Simulation summary

AsOF [Pna21], neutral F vacancy, 24-atom cell; B3PW91 (remark: doubtful); computed largest gap near E<sub>F</sub> 2.737 eV
AgRbO<sub>2</sub> [Cmcm, No. 63], point defect N<sub>O</sub>, 1/16 substitution; HSE06; computed largest gap near E<sub>F</sub> 2.856 eV; computed energy gap between occupied and unoccupied states 2.856 eV; total magnetic moment per cell 1 μB; maximum spin magnetic moment on a single atom 0.824 μB
Ga2Te5 [I4/m], Cr substituting for Ga, 1 in 8; HSE06 (remark: doubtful); computed largest gap near E<sub>F</sub> 0.836 eV; vs experiment: Ga2Te5 (I4/m): smallest direct gap 1.36 eV (film, optical absorption corrected for scattering)
ordered In<sub>0.5</sub>Ga<sub>0.5</sub>S<sub>0.75</sub>Te<sub>0.25</sub> [P3m1, No. 156], neutral point defect Te<sub>S</sub> (site 3 of 3), supercell of 32 atoms; HSE06+D3(BJ); computed largest gap near E<sub>F</sub> 1.317 eV; computed energy gap between occupied and unoccupied states 1.317 eV
Si, point defect Te<sub>Si</sub>, 1/54 substitution; HSE06 (remark: doubtful: a hybrid seldom loses a moment, so this one has probably kept a false state from its start); computed largest gap near E<sub>F</sub> 0.829 eV; total magnetic moment per cell 0.000 μB; maximum spin magnetic moment on a single atom 0.000 μB; vs experiment: undoped Si (cubic, Fd-3m): band gap 1.12 eV (298 K)
Ca<sub>4</sub>GeSe<sub>5</sub> [I4, No. 79]; HSE06; computed largest gap near E<sub>F</sub> 2.854 eV; computed energy gap between occupied and unoccupied states 2.854 eV
Al<sub>3</sub>P<sub>2</sub>As [P-4m2, No. 115]; r2SCANh; computed largest gap near E<sub>F</sub> 2.251 eV; computed energy gap between occupied and unoccupied states 2.251 eV
SrLu2O4 [I41/amd], N substituting for O, 1 in 16; HSE06 (remark: doubtful); computed largest gap near E<sub>F</sub> 2.324 eV
InGa5P6 [Pmm2], neutral P vacancy (site 1 of 4), 24-atom cell; HSE06 (remark: doubtful); computed largest gap near E<sub>F</sub> 0.595 eV; total magnetic moment per cell 0.500 μB; maximum spin magnetic moment on a single atom 0.090 μB
cubic perovskite ZrBaO<sub>3</sub>, point defect Lu<sub>Ba</sub>, 1/8 substitution; MGGAC; computed largest gap near E<sub>F</sub> 4.077 eV; computed energy gap between occupied and unoccupied states 0.000 eV; vs experiment: undoped ZrBaO3 (Pm-3m): band gap 5.1 eV (powder, UV-vis diffuse reflectance)
wolframite-type ScNbO4 [P2/c], Au substituting for Nb, 1 in 4; HSE06; computed largest gap near E<sub>F</sub> 3.244 eV; computed energy gap between occupied and unoccupied states 3.244 eV; vs experiment: undoped ScNbO4 (monoclinic wolframite-type, P2/c): band gap 4.8 eV (powder, UV-vis diffuse reflectance)
Rb<sub>2</sub>H<sub>2</sub>SeO<sub>2</sub>Cl<sub>4</sub> [Cmc2<sub>1</sub>, No. 36]; r2SCANh; computed largest gap near E<sub>F</sub> 3.718 eV; computed energy gap between occupied and unoccupied states 3.718 eV
K2ZrF6 [C2/c]; LDA; computed largest gap near E<sub>F</sub> 5.711 eV; computed energy gap between occupied and unoccupied states 5.711 eV
Hg<sub>2</sub>CuBS<sub>4</sub> [I-4, No. 82], point defect Ag<sub>Hg</sub> (site 1 of 2), 1/8 substitution; TASK; computed largest gap near E<sub>F</sub> 0.887 eV; computed energy gap between occupied and unoccupied states 0.000 eV
ordered GaTe<sub>0.125</sub>Se<sub>0.625</sub>S<sub>0.25</sub> [P3m1, No. 156]; r2SCAN+D3(BJ); computed largest gap near E<sub>F</sub> 0.865 eV; computed energy gap between occupied and unoccupied states 0.865 eV
Ti<sub>3</sub>Si<sub>5</sub>C<sub>8</sub> [P3m1, No. 156]; AM05; computed largest gap near E<sub>F</sub> 0.663 eV; computed energy gap between occupied and unoccupied states 0.663 eV